B19 PtV; DFT (r2SCAN); volume 14.1 Å³/atom; vs observed: PtV (P4/mmm): volume 14.08 Å³/atom (diffraction)
Ca2SiTe4 (Imma, no. 74), Imma-type order, 46% pairs of dissimilar atoms; DFT (r2SCAN); density of states within about 0.4 eV of the Fermi level 0.371 states/eV per atom
C4S6 (P21/c); r²SCAN+D3(BJ) (remark: doubtful); mean electron mass 1.57 m_e
NiTa2TiSi4 (Pmm2, no. 25), at a pressure of 6 GPa; DFT (r2SCAN) (remark: doubtful: it relaxed to a cell whose proportions differ from the given one's by over 8%); density of states within about 0.2 eV of the Fermi level 0.428 states/eV per atom
VNb4 (I4/m, no. 87); PET-OMat-S (machine-learned potential); volume 17.4 Å³/atom
Cu2CaS2 (P-3m1, no. 164); DFT (r2SCAN); energy of formation -1.12 eV/atom
C54 TiGe2 (Fddd, no. 70), ε_[100] = +3%, uniaxial; hybrid DFT (HSE06); density of states within about 0.2 eV of the Fermi level 0.272 states/eV per atom; energy relative to the unstrained cell 8.648 meV/atom; uniaxial stress, positive in tension 5.852 GPa
SiGe (P-6m2, no. 187), under biaxial strain of +0.75% in the (10-10) plane; GFN1-xTB (tight binding); volume 23.4 Å³/atom